Zr5AgIn4 [P4/mmm] / r2SCAN+rVV10 / volume: 21 Å³ per atom
WReS2Te2 [Cm] / HSE06+D3(BJ) / volume: 20 Å³ per atom
Ti2Sb2TeSe [Imm2] / PET-MAD-S 1.6 (machine-learned potential) / volume: 22 Å³ per atom
TiTa2WN4 [P3m1] / PET-OMat-S (machine-learned potential) / volume: 11 Å³ per atom
Ta3Mo [Immm] / PBEsol / volume: 17 Å³ per atom
La4RuAu3 [Pmm2] / r2SCAN+SOC / volume: 27 Å³ per atom
Nb3Ag2 [Fmmm] / PET-MAD-S 1.6 (machine-learned potential) / volume: 18 Å³ per atom
Hf3Te2Se4 [Pm] / r2SCAN+D3(BJ) / volume: 27 Å³ per atom
Zn4SiGe3O12 [P-1] / rigid-ion Morse (force field) / volume: 9 Å³ per atom
LaLuO3 [R-3] / HSE06 / volume: 16 Å³ per atom
half-Heusler ErNiSb [F-43m] / PET-OMat-S (machine-learned potential) / volume: 21 Å³ per atom [measured: volume = 20.55 Å³/atom (diffraction)]
TaTi2Si3 [P2/m] / PET-OMAD-S (machine-learned potential) / volume: 15 Å³ per atom
PdPt3Sn8 [Pm-3m] / r2SCAN-L / volume: 23 Å³ per atom
V8Se3S [I4mm] / r2SCAN+D3(BJ) / volume: 15 Å³ per atom
VWPd [P4/nmm] / HSE06 / volume: 15 Å³ per atom
MgSn3O4 [C2/m] / rVV10 / volume: 19 Å³ per atom